Calculated properties

According to PBEsol, delta-Al₃Ni₂ (+2% axial strain in the [0001] direction) has a basal-plane resistivity due to electron-phonon scattering at 300 K of 4.778 uOhm cm, a ρ_c (phonon-limited, 300 K) of 6.886 uOhm cm, an electron-phonon coupling constant λ of 0.139 and a 300 K electron mean free path of 28.17 nm.
At the r2SCAN level, CaAl₂Ge₂ in P3̄m1, no. 164 shows an E_f of -0.48 eV atom⁻¹.
At the r2SCAN level, ZrNbMo2 in Fm-3m (remark: doubtful) shows an electron-phonon coupling constant λ of 0.771.
According to PET-OMat-S (machine-learned potential), TiSiO4 in I-4m2 (-1.2% uniaxial strain along [110]) has an average κ_L at 300 K of 17.93 W/(m K), a lattice thermal conductivity perpendicular to the c axis at 300 K of 17.93 W/(m K), a lattice thermal conductivity κ_L along c at 300 K of 17.93 W/(m K) and a mean phonon thermal conductivity κ_ph at 300 K, excluding phonon-isotope scattering of 18.03 W/(m K).
According to PBEsol, BaAlGeH in P3m1, no. 156 (-0.8% axial strain in the [0001] direction) has a transverse wave speed c_T in a polycrystalline solid of 2.907 km s⁻¹ and a Debye temperature derived from elastic moduli of 348.2 K.
In the lab, unstrained Sn (Fd-3m) shows a volume of 34.19 Å³/atom (diffraction). According to r2SCAN, α-tin in Fd3̄m, no. 227 ((001) biaxial strain, ε = -1%) has a V/N of 35.0 Å^3/atom.
In experiments on unstrained MoB2 (hexagonal, P6/mmm), the resistivity is 45 μΩ cm. In experiments on unstrained MoB2 (phase not stated), the resistivity is 45 μΩ cm (293 K). At the PBEsol level, beta-molybdenum diboride in R3̄m, no. 166 ((0001) biaxial strain, ε = +1.5%) shows a basal-plane resistivity due to electron-phonon scattering at 300 K of 13.27 uOhm cm, a ρ_c (phonon-limited, 300 K) of 6.562 uOhm cm, an electron-phonon coupling constant λ of 0.373 and a 300 K electron mean free path of 9.750 nm.
At the revPBE level, γ-CuTi-type TiAg ((001) biaxial strain, ε = +3%) shows a calculated VBM–CBM gap of 0.00 eV.